Calculated properties

BiThTe in P4/nmm by r²SCAN+rVV10 → volume 31.1 Å³/atom
CaGaGe in P3m1 by rev-vdW-DF2 → volume 22.4 Å³/atom; vs measured: CaGaGe (P63/mmc): volume = 22.31 Å³/atom (diffraction)
Bi4Nb2O11 in P-1 by r2SCAN meta-GGA → volume 14.6 Å³/atom
Pd7ZnP2 in I4/mmm by r2SCAN meta-GGA → volume 14.9 Å³/atom